According to DFT (LDA), FeTa5 (#123) has a magnetic moment of 0.04 μB per atom.

According to DFT-PBEsol, ZnNi2Ge (#123) has a K0 of 176 GPa.

According to DFT (LDA), TaPt (Cmcm) has a density of states within about 0.2 eV of the Fermi energy of 0.898 states/eV per atom and an average Fermi velocity of 3.686 10⁵ m/s.

According to vdW-DF-cx, HfSiO4 (I41/amd) has a frequency of the lowest Γ-point optical mode (negative values denote imaginary frequencies) of 114.5 cm-1.

At the MACE-MPA-0 (machine-learned potential) level, BaAg2Sn2 (Fmmm) shows a volume of 27.7 Å³ per atom. As measured, BaAg2Sn2 (I4/mmm) has a volume of 26.26 Å³/atom (diffraction).

At the rev-vdW-DF2 level, tetragonal yttrium disilicide ((001) plane strained biaxially by +1.5%) shows a volume of 19.2 Å³ per atom. Experimentally, unstrained YSi2 (P6/mmm) has a volume of 17.53 Å³/atom (diffraction).

At the DFT-PBEsol level, TiZrZn2 (Fm-3m) shows a volume of 16.4 Å³ per atom.

According to r2SCAN+D3(BJ), Zr2SSeTe2 (P3m1) (+1% uniaxial strain along [11-20]) has a frequency of the lowest Γ-point optical mode (negative values denote imaginary frequencies) of 23.60 cm-1.

According to AM05, Al3CoPt2 (#123) (+1.5% uniaxial deformation along [110]) has a density of states within about 0.2 eV of the Fermi energy of 0.596 states/eV per atom.

According to PBEsol+U, BaMoBiO6 (P312) has a volume of 16.5 Å³ per atom.

At the BEEF-vdW level, LaAl (#221) (at the lattice parameters of MgLa) shows a calculated band gap of 0.00 eV. In the lab, unstrained LaAl (Cmcm) shows a band gap of 0 eV (a metal, no gap).

According to DFT (r2SCAN), zinc fluorozirconate (#148) (-0.8% uniaxial deformation along [0001]) (remark: without LO-TO splitting) has a highest-frequency Γ mode without LO–TO splitting of 660 cm-1.

At the vdW-DF2 level, NbTaLi2O6 (#38) shows a frequency of the lowest Γ-point optical mode (negative values denote imaginary frequencies) of 60.62 cm-1.

At the BEEF-vdW level, Hf2WPd (P4/mmm) (remark: without LO-TO splitting) shows a highest-frequency Γ mode without LO–TO splitting of 167 cm-1.

At the vdW-DF3-opt2 level, AlGa2InSb4 (#25) shows a volume of 30.8 Å³ per atom.

According to hybrid DFT (HSE06), Ba4CaTe5 (I4/mmm) (+1.6% biaxial strain in the (110) plane) has an a of 4.943 Å, a c-axis length of 35.07 Å, a volumetric mass density of 4.758 g/cm^3, an average distance from each atom to its closest neighbor of 3.396 Å, a shortest bond length from Te to its first coordination sphere of 3.306 Å and a d_max from Te to its first coordination shell of 3.647 Å.

At the DFT (r2SCAN) level, Ag2O3 (Fdd2) shows a frequency of the lowest Γ-point optical mode (negative values denote imaginary frequencies) of 107.8 cm-1.

According to DFT (r2SCAN), Ge5SSe3Te (#160) (under 1.5 GPa) has a frequency of the lowest Γ-point optical mode (negative values denote imaginary frequencies) of 40.36 cm-1.

At the DFT (LDA) level, NbReB2 (#38) shows a calculated band gap of 0.00 eV.

According to PET-OMat-S (machine-learned potential), Ga2Ir2YMg (#164) has a K0 of 105 GPa.

According to DFT-PBEsol, AgTi3N (#194) has a density of states within about 0.2 eV of the Fermi energy of 0.863 states/eV per atom, a Hill shear modulus of 76.51 GPa, an E_VRH of 195.8 GPa, an elastic stiffness constant C11 of 268.0 GPa, an elastic stiffness constant C12 of 95.52 GPa and an elastic stiffness constant C13 of 76.18 GPa.

At the WC level, SnAgY2 (#123) shows a calculated band gap of 0.00 eV.

At the non-SCC DFTB (tight binding) level, boron nitride (#216) (+2.4% uniaxial deformation along [001]) shows a frequency of the lowest Γ-point optical mode (negative values denote imaginary frequencies) of 807.7 cm-1.

At the TM level, Pt3Ti5 (#229) (remark: doubtful: it includes the strain energy of another functional's geometry) shows a ΔEf of -0.67 eV atom⁻¹.